mBEEF gives ScMnC2 (P4/nmm) (remark: doubtful) a V/N of 10.7 Å^3/atom. DFT-HSE06 gives trigonal Ta<sub>3</sub>WTi<sub>2</sub>C<sub>6</sub> (P-3m1, trigonal) (uniaxial strain ∥ [11-20]: +0.5%) a V/N of 10.6 Å^3/atom. DFT-PBEsol gives hexagonal vanadium digermanide (P6<sub>2</sub>22, hexagonal) a V/N of 14.2 Å^3/atom. r2SCAN+rVV10 gives GeSn2Zn3O6 (P4mm) a V/N of 14.6 Å^3/atom. DFT-PBEsol gives KBaSb (F-43m) a V/N of 44.8 Å^3/atom. DFT-PBEsol predicts that tetragonal Rb<sub>2</sub>TeCl<sub>4</sub>Br<sub>2</sub> (I4/mmm, tetragonal) (uniaxial strain ∥ [110]: -1.6%) has a V/N of 30.7 Å^3/atom. DFT-PBEsol predicts that orthorhombic Ni<sub>3</sub>Au<sub>2</sub>Ga (Cmmm, orthorhombic) has a V/N of 13.1 Å^3/atom. DFT-PBEsol gives Pb4CdS3Se2 (I4mm) a V/N of 25.7 Å^3/atom. rev-vdW-DF2 predicts that tetragonal Ag<sub>4</sub>TeF<sub>2</sub> (I4/mmm, tetragonal) has a V/N of 23.6 Å^3/atom. DFT-PBEsol gives monoclinic Sr<sub>2</sub>CaMgCu<sub>4</sub>P<sub>4</sub> (C2/m, monoclinic) a V/N of 18.2 Å^3/atom. MACE-MPA-0 (machine-learned potential) predicts that orthorhombic ordered Sc<sub>0.25</sub>In<sub>0.25</sub>Al<sub>0.5</sub>N (Cmmm, orthorhombic) (pressurized to 1.5 GPa) has a V/N of 10.5 Å^3/atom. r2SCAN+rVV10 predicts that delta-dinickel silicide (uniaxial strain ∥ [010]: +1%) has a V/N of 10.6 Å^3/atom. Measurements on unstrained Ni2Si (Pnma) find a volume of 10.87 Å³/atom (diffraction). rev-vdW-DF2 gives hexagonal GaBN<sub>2</sub> (P-6m2, hexagonal) (pressurized to 4 GPa) a V/N of 11.4 Å^3/atom. DFT-HSE06 predicts that monoclinic Ni<sub>4</sub>In<sub>2</sub>SnSb (Pm, monoclinic) has a V/N of 16.0 Å^3/atom. DFT-HSE06 gives chalcopyrite CuGaSe2 (I-42d) a V/N of 22.1 Å^3/atom. In the lab, it shows a volume of 21.76 Å³/atom (293 K, diffraction). DFT-r2SCAN gives trigonal CoAuCu<sub>4</sub>Sn<sub>6</sub> (P-3m1, trigonal) a V/N of 18.9 Å^3/atom. MACE-MPA-0 (machine-learned potential) predicts that B2 PdAl (uniaxial strain ∥ [111]: +1%) has a V/N of 14.4 Å^3/atom. SevenNet-l3i5 (machine-learned potential) predicts that orthorhombic Zr<sub>2</sub>Ti<sub>2</sub>Fe<sub>2</sub>As<sub>3</sub> (Amm2, orthorhombic) has a V/N of 15.8 Å^3/atom. SCAN predicts that orthorhombic Au<sub>3</sub>InSb<sub>2</sub> (Cmcm, orthorhombic) (uniaxial strain ∥ [100]: +2%) has a V/N of 22.7 Å^3/atom. r2SCAN+rVV10 gives trigonal ordered Sn<sub>1.5</sub>Si<sub>2.5</sub>GeC<sub>3</sub> (P3m1, trigonal) ((0001) plane strained biaxially by +0.8%) a V/N of 15.1 Å^3/atom. PET-OMAD-S (machine-learned potential) predicts that β-Y<sub>2</sub>NCl<sub>3</sub> (C2/m, monoclinic) (uniaxial strain ∥ [010]: +2.4%) has a V/N of 22.3 Å^3/atom. In experiments on unstrained Y2NCl3 (C2/m), the volume is 21.86 Å³/atom (diffraction). r2SCAN+D3(BJ) gives triclinic CH<sub>6</sub>N<sub>3</sub>O<sub>4</sub>Re (P-1, triclinic) a V/N of 9.9 Å^3/atom. In the lab, CH6N3O4Re (P-1) shows a volume of 10.30 Å³/atom (100 K, diffraction). SevenNet-0 (machine-learned potential) predicts that tetragonal TiTaNiSi<sub>5</sub> (P4/mmm, tetragonal) has a V/N of 14.0 Å^3/atom. DFT-PBEsol predicts that tetragonal Ta<sub>4</sub>Rh (I4/m, tetragonal) ((001) plane strained biaxially by -1.5%) has a V/N of 16.6 Å^3/atom.